crystal, symmetry, case, theory, remark, result, lab value
Al2Ge2O5, P-3m1, -, DFT-LDA, -, E_form -2.00 eV atom⁻¹, -
strontium hafnium oxide, No. 127, -4.5% biaxial strain in the (110) plane, DFT (PBEsol), -, mean in-plane normal stress in the tension-positive convention -21.77 GPa, -
barium dicarbide, No. 191, -, PET-MAD-S 1.6 (machine-learned potential), -, E_form 1.15 eV atom⁻¹, BaC2 (I4/mmm): formation enthalpy = -74.057 kJ/mol (298 K)
RbLiTa2O6, R32, -, DFT (PBE), -, theoretical electronic band gap 2.39 eV, -
GeBiSbSe₄, No. 119, -, PET-MAD-S 1.6 (machine-learned potential), without LO-TO splitting, top zone-centre optical mode 144 cm⁻¹, -
indium mononitride, No. 187, started as WC type, PET-OMat-S (machine-learned potential), doubtful: it includes the strain energy of another functional's geometry, total energy per atom referenced to the wurtzite (B4) structure 548.9 meV/atom, -
4H-germanium, -, -, PET-OMat-S (machine-learned potential), -, lowest optical-branch frequency at the BZ center (negative for an imaginary mode) 47.63 cm⁻¹, -
Fe₂Co₃Ni₃, No. 99, +3% biaxial strain in the (001) plane, DFT (PBEsol), -, out-of-plane strain normal to (001) -3.661 %, -
BaCr3O6, C2/m, -, r2SCAN meta-GGA, -, magnetic moment 0.80 μB/atom, -
shcherbinaite (divanadium pentoxide), -, +0.5% biaxial strain in the (100) plane, PET-OMat-S (machine-learned potential), doubtful: it relaxed to a cell whose proportions differ from the given one's by over 8%, atomic volume 14.3 Å³ per atom, "unstrained V2O5 (Pmmn): volume = 12.80 Å³/atom (292 K, diffraction)"
ordered Pt₂Ge₀.₇₅Si₀.₂₅, No. 25, -, LAK, doubtful: it includes the strain energy of another functional's geometry, E_form -0.24 eV atom⁻¹, -
gallium monosulfide, -, "atomically thin sheet, +4.5% biaxial strain in its plane", DFT (PBE), -, EA 4.62 eV, -
Al3As2Sb, P3m1, on the lattice of Ga3As2Sb, HSE06 hybrid DFT, -, theoretical electronic band gap 1.24 eV, -
sodium ozonide, No. 140, -, DFT (PBE), "doubtful: the average over energy may be far from the value at the Fermi level itself, and can even change the other way", density of states within about 0.4 eV of the Fermi energy 0.555 states/eV per atom, -
Pt₆SiGe₂, No. 174, -, DFT (PBE), -, E_form -0.43 eV atom⁻¹, -
rutile germanium(IV) oxide, -, -1.2% uniaxial strain along [001], DFT (PBEsol), -, unit-cell parameter a 4.445 Å; c lattice constant 2.852 Å; density ρ 6.165 g/cm³; average distance from each atom to its closest neighbor 1.875 Å; minimum first-shell distance around O 1.875 Å; distance from oxygen to the furthest atom in its first coordination sphere 1.926 Å, "unstrained GeO2 (rutile, P42/mnm): a = 4.39, c = 2.86 Å, density = 6.286 g/cm³ (293 K, X-ray)"
Mo₃TlTe₃, No. 176, -0.5% biaxial strain in the (10-10) plane, PW91, -, theoretical electronic band gap 0.00 eV, -
VWSe₅, No. 31, at 2.5 GPa, DFT (PBE), -, atomic volume 28.2 Å³ per atom, -
AsI3, R-3, at 1 GPa, B3PW91, -, theoretical electronic band gap 3.09 eV, "AsI3 (R-3) at ambient pressure: band gap = 2.31 eV (90 K, indirect, optical absorption)"
Li₂VSbO₆, No. 83, -, PET-OMat-S (machine-learned potential), -, bulk modulus K 152 GPa, -
ordered ScIn₀.₅Ga₀.₅S₃, No. 8, -, DFT (PBEsol), -, hole effective mass (harmonic mean over directions) 0.665 m_e, -
ZrMo₃N₄, No. 164, at 3 GPa, r2SCAN meta-GGA, -, atomic volume 10.4 Å³ per atom, -
Ag2ZnFeF7, Ima2, -, PBE+U, -, unit-cell parameter a 10.62 Å; lattice parameter b 7.886 Å; c lattice constant 7.448 Å, -
InNaO, P4/mmm, -, SevenNet-l3i5 (machine-learned potential), -, lowest optical-branch frequency at the BZ center (negative for an imaginary mode) 62.22 cm⁻¹, -